DFT results

At the r2SCAN+rVV10 level, L12 Ni3Sn [Pm-3m] shows a N(E) within ~0.2 eV of E_F of 0.657 states/eV per atom, a mean Fermi speed of 1.522 10⁵ m/s, an intraband plasma frequency ω_p (isotropic average) of 1.701 eV and a direction-averaged ρλ of 28.04 10⁻¹⁶ Ω m².
At the PBEsol level, TiGe3 [I4/mmm] shows a lowest zone-center optical phonon frequency (negative if imaginary) of 46.52 cm⁻¹.
At the PET-OMat-S (machine-learned potential) level, AuAg3Se2 [R32] shows an arithmetic mean of the Voigt and Reuss shear moduli of 5.35 GPa, a VRH Young's modulus of 15.33 GPa, a c11 of 64.79 GPa, a c12 of 45.95 GPa, a c13 of 22.84 GPa and a c33 of 47.75 GPa.
According to SCAN, ZrNH [F-43m] has a cell volume per atom of 10.4 Å^3/atom.
At the r2SCAN level, In2IrLa [Cmcm] shows a N(E) within ~0.4 eV of E_F of 0.485 states/eV per atom.
At the r2SCAN level, SrMgAgSi2 [I-4m2] shows a basal-plane ρ_e-ph at 300 K of 10.21 μΩ-cm, a c-axis electron-phonon resistivity at 300 K of 11.32 μΩ-cm, a λ_ep of 0.176 and a mean free path l_e of conduction electrons at 300 K of 22.05 nm.
According to DD-r2SCANH, InPS4 [I-4] has a calculated band-gap energy of 4.03 eV. Measurements on InPS4 (I-4) find a band gap of 3.44 eV.
At the rVV10 level, GaAgSSe [R3m] (remark: without LO-TO splitting) shows an ω_max(Γ) of 307 cm⁻¹.
According to r2SCAN, Ga2InP3 [Imm2] has a lowest zone-center optical phonon frequency (negative if imaginary) of 81.65 cm⁻¹, an average κ_L at 300 K of 48.65 W m⁻¹ K⁻¹ and an isotopically pure lattice thermal conductivity κ_pure at 300 K, averaged over x, y and z of 50.46 W m⁻¹ K⁻¹.
At the PBEsol level, chalcopyrite copper aluminum ditelluride (-1.5% biaxial strain in the (100) plane) shows a cell volume per atom of 26.5 Å^3/atom.
According to PBEsol, Rb2NbSeBr5 [I4mm] (remark: doubtful) has a conduction-band effective mass of 1.17 m0.
According to r2SCAN+rVV10, PbSn2GeSe2Te2 [Pm] (-0.8% biaxial strain in the (001) plane) has a first-shell Te bond distance (max.) of 3.659 Å and a strain perpendicular to the (001) plane of 0.304 %.